Calculated properties

r2SCAN+rVV10 gives Li3CoS4 (space group P-43m) an average volume per atom of 25 Å³/atom.

r2SCAN meta-GGA predicts that SrCd2 (space group Fd-3m) has an average volume per atom of 28 Å³/atom. In experiments on SrCd2 (Imma), the volume is 28.46 Å³/atom (diffraction).

r2SCAN meta-GGA gives BiF3 (space group Pm-3m) an average volume per atom of 23 Å³/atom. In the lab, BiF3 (Fm-3m) shows a volume of 12.10 Å³/atom (295 K, diffraction).

r2SCAN+D4 gives TeClF5 (space group P21) an average volume per atom of 18 Å³/atom.